We ran SevenNet-0 (machine-learned potential) on Mg3SnSi2O8 [C2/m] (-1% biaxial strain parallel to (100)) and found that its average volume per atom is 12.5 Å3/atom.

We ran MACE-MPA-0 (machine-learned potential) on rock-salt InP [Fm-3m] (at 1 GPa) and found that its average volume per atom is 20.8 Å3/atom. When InP (F-43m) at ambient pressure is measured, the volume is 25.03 Å³/atom (diffraction).

We ran MACE-MPA-0 (machine-learned potential) on Sc2CuInO5 [P3m1] (pressure: 3 GPa) and found that its average volume per atom is 12.4 Å3/atom.

When Sr2RuCuZn6 [C2/m] (+1% biaxial strain parallel to (001)) is calculated with hybrid DFT (HSE06), the average volume per atom is 21.5 Å3/atom.

We ran DFT-PBEsol on Mg2Sn2PAs3 [Amm2] and found that its average volume per atom is 26.9 Å3/atom.

We ran r2SCAN+D3(BJ) on C18H12AuS12 [P-1] and found that its average volume per atom is 12.7 Å3/atom. In experiments on it, the volume is 12.71 Å³/atom (9 K, diffraction).

When Ir3Pd5 [C2/c] is calculated with vdW-DF2, the average volume per atom is 16.5 Å3/atom.

When AlGeNO2 [Imma] is calculated with r2SCAN+rVV10, the average volume per atom is 9.3 Å3/atom.

We ran DFT (r2SCAN) on KAgCl3 [R-3c] (+1.6% biaxial strain parallel to (0001)) and found that its average volume per atom is 25.9 Å3/atom.

We ran DFT-PBEsol on monoclinic MnGeO3 (without spin polarization) and found that its average volume per atom is 11.2 Å3/atom. As measured, MnGeO3 (Pbca) has a volume of 12.20 Å³/atom (diffraction).

When Rh4AuMg3 [Cmmm] is calculated with PET-MAD-S 1.6 (machine-learned potential), the average volume per atom is 14.9 Å3/atom.

We ran DFT-PBEsol on Cu2GeTe3 [Imm2] and found that its average volume per atom is 26.2 Å3/atom.

When MgPtGa [P-62m] is calculated with DFT-PBEsol, the average volume per atom is 16.7 Å3/atom.

When Ga4Al2AsSb5 [C2] (+1% biaxial strain in the (001) plane) is calculated with MACE-MPA-0 (machine-learned potential), the average volume per atom is 29.0 Å3/atom.

When LuCu3P2 [P-3m1] is calculated with hybrid DFT (HSE06), the average volume per atom is 14.8 Å3/atom.

When FeBr3 [R-3] (at 1 GPa) is calculated with r2SCAN+rVV10, the average volume per atom is 25.8 Å3/atom.